BEEF-vdW, on RPBE's structures predicts that orthorhombic Pd2Mg (210) (No. 62) has an adsorption energy of H by BEEF-vdW of -0.31 eV, an adsorption energy of CO by BEEF-vdW of -1.42 eV and an adsorption energy of H less that of CO by BEEF-vdW of 1.12 eV.

DFT-r2SCAN gives orthorhombic Al20LuGd11O48 (No. 22) (remark: the magnetic order is undecided) a magnetic moment of 0.1 μB per atom.

DFT-HSE06 predicts that Ca2Te3O8 (C2/c) has a computed band gap of 4.9 eV.

DFT-HSE06 predicts that wurtzite-stannite copper cadmium germanium sulfide (No. 31) has a computed least direct gap of 1.72 eV. In experiments on it, the band gap is 2.05 eV (orthorhombic wurtzite-like, quoted from earlier experiment).

GLLB-SC gives tetragonal Bi3Sr5N (No. 140) a computed band gap in GLLB-SC of 1.38 eV.

r2SCAN+rVV10 gives trigonal Tm4Li3Te8 (0001) (No. 164) a work function of 4.3 eV.

DFT-r2SCAN predicts that orthorhombic AgCa (No. 63) has a bulk modulus of 38 GPa.

DFT-r2SCAN gives cubic vanadium monoselenide (No. 225) (nonmagnetic calculation) a formation energy of -0.2 eV per atom.